Within DFT (PBE), Bi<sub>8</sub>Se<sub>3</sub>S (space group P3m1) (ε_[0001] = +0.8%, uniaxial) is found to have a volume of 32 Å³ per atom.
In experiments on AlP (F-43m), the band gap is 2.5 eV (4 K, excitonic edge of the indirect gap). wurtzite aluminum phosphide was studied in HSE06@PBE, where its calculated band gap equals 2.7 eV.
Si2CO6 (space group C2) (at 2 GPa) was studied in HSE06@PBE, where its calculated band gap equals 8.6 eV.
Within PET-MAD-S 1.6+D3(BJ) (machine-learned potential), In<sub>2</sub>GeSiO<sub>7</sub> (space group Cm) ((001) biaxial strain, ε = -0.75%) is found to have an energy relative to the unstrained cell of 0.738 meV/atom and a mean in-plane stress, positive in tension of -1.258 GPa.
Sc<sub>2</sub>InAl<sub>3</sub>Mg<sub>3</sub>O<sub>12</sub> (space group Cm) was studied in r2SCAN meta-GGA, where its volume equals 11 Å³ per atom.
intermetallic CoCuAl<sub>2</sub> (space group P4/mmm) was studied in DFT (PBE), where its density of states within about 0.2 eV of the Fermi level equals 0.355 states/eV per atom, its mean Fermi velocity equals 6.048 10⁵ m/s, its spin polarisation near the Fermi level equals 4.06 % and its largest spin moment on one atom equals 0.543 μB.
Within PBEsol+D3, Zn4S3O (space group Cm) (+2.4% biaxial strain in the (010) plane) is found to have a hole mass (harmonic mean over directions) of 0.359 m_e, an energy relative to the unstrained cell of 8.980 meV/atom and a mean in-plane stress, positive in tension of 3.462 GPa.
Within PET-OMAD-S (machine-learned potential), intermetallic TaNbW<sub>2</sub> (space group F-43m) (at p = 12 GPa) (remark: without LO-TO splitting) is found to have a top optical phonon of 247 cm⁻¹.
CsCl-type LiAg was studied in DFT-LDA, where its Poisson's ratio (Hill average) equals 0.371.
MoCrO6 (space group Amm2) (+1.5% biaxial strain in the (001) plane) was studied in HSE06 hybrid DFT, where its calculated band gap equals 2.7 eV.
rutile titanium dioxide was studied in GFN1-xTB (tight binding), where its energy relative to the P6222 structure equals -118.0 meV/atom.
the calcium mercury germanide Ca<sub>2</sub>Hg<sub>3</sub>Ge (space group R-3m) was studied in DFT (PBE) (remark: doubtful: the k-mesh, or the interpolation on it, may be too coarse), where its density of states within about 0.2 eV of the Fermi level equals 0.476 states/eV per atom.
CuScNF (space group P3m1) was studied in PET-MAD-S 1.6 (machine-learned potential), where its lowest optical phonon at the zone centre (negative if imaginary) equals -122.9 cm⁻¹.
GeSiO<sub>4</sub> (space group C2) ((001) biaxial strain, ε = +1.5%) was studied in DFT (PBEsol), where its energy relative to the unstrained cell equals 0.980 meV/atom and its mean in-plane stress, positive in tension equals 0.880 GPa.
rhombohedral Sb (space group R-3m) was studied in r2SCAN+D3(BJ) (remark: doubtful: it includes the strain energy of another functional's geometry), where its energy relative to the Pm-3m structure equals -67.84 meV/atom.
Within GFN1-xTB (tight binding), Mo<sub>3</sub>SnS<sub>4</sub>Se<sub>4</sub> (space group Pmm2) (remark: doubtful: it relaxed to a cell whose proportions differ from the given one's by over 8%) is found to have a lowest optical phonon at the zone centre (negative if imaginary) of 12.68 cm⁻¹.
Experiment gives TiC (Fm-3m) a shear modulus of 186 GPa (face centered cubic), a Young's modulus of 460 GPa (cubic, ceramic, approximate), a C11 of 500 GPa, a C12 of 113 GPa, a C44 of 175 GPa (cubic, single crystal, 298 K) and a Poisson's ratio of 0.19. Within SevenNet-0 (machine-learned potential), rock-salt titanium carbide is found to have a shear modulus (Hill average) of 160.2 GPa, a Young's modulus (Hill average) of 401.6 GPa, an elastic constant C11 of 553.8 GPa, an elastic constant C12 of 130.4 GPa, an elastic constant C44 of 132.8 GPa and a Poisson's ratio (Hill average) of 0.253.
Within DFT (PBE), intermetallic Fe<sub>2</sub>PtPd (space group P4/mmm) (spin-polarized, FM) is found to have a calculated band gap of 0.0 eV.
AgAl (space group P-6m2) was studied in DFT (PBEsol), where its energy of formation equals -0.1 eV per atom.
BiAlAsSb (space group R3m) was studied in DFT (PBEsol), where its volume equals 25 Å³ per atom.
When KBr (Fm-3m) is measured, the melting point is 734 °C (fcc). Within r2SCAN meta-GGA, rock-salt potassium bromide (space group Fm-3m) is found to have a hole mass (harmonic mean over directions) of 1.404 m_e and a melting point of 907.0 K.
Pb<sub>4</sub>S<sub>3</sub>Se (space group R-3m) (ε_[0001] = -0.8%, uniaxial) was studied in PET-MAD-S 1.6 (machine-learned potential), where its volume equals 27 Å³ per atom.
In<sub>4</sub>BSb<sub>5</sub> (space group R3m) was studied in vdW-DF, where its calculated band gap equals 0.0 eV.
Within LAK, SrCaTi2O6 (space group P4/mmm) (on the lattice of BaCaTi2O6) is found to have a mean electron mass of 0.65 electron masses.
MgZnNF (space group P-6m2) was studied in DFT (PBEsol) (remark: without LO-TO splitting), where its top optical phonon equals 431 cm⁻¹.
Within DFT (PBEsol), Ga<sub>5</sub>NP<sub>3</sub>As (space group Imm2) is found to have a lowest optical phonon at the zone centre (negative if imaginary) of 65.23 cm⁻¹.
Within PET-OMat-S (machine-learned potential), NaBiPI (space group R3m) (lattice parameters set to AgBiPI values) (remark: without LO-TO splitting) is found to have a top optical phonon of 295 cm⁻¹.
Within DFT-LDA, Ge3Si3C (space group Cm) (-1% uniaxial strain along [001]) is found to have a density of states within about 0.4 eV of the Fermi level of 0.068 states/eV per atom.
Within HSEsol, a two-dimensional structure of boron arsenide (BAs) is found to have an ionization potential of 5.3 eV.
Within rigid-ion Morse (force field), the magnesium zinc oxide Mg<sub>2</sub>ZnO<sub>3</sub> (space group P-3m1) (ε_[0001] = +0.8%, uniaxial) is found to have an energy relative to the unstrained cell of 0.516 meV/atom and a uniaxial stress, positive in tension of 2.211 GPa.
Measurements on InP (Fm-3m) find a bulk modulus of 130 GPa (6-coordinate, high-pressure phase). Within DFT-LDA, rock-salt InP (space group Fm-3m) is found to have a bulk modulus of 88 GPa.
Within rev-vdW-DF2, intermetallic MnPb (space group P2<sub>1</sub>3) is found to have a volume of 20 Å³ per atom.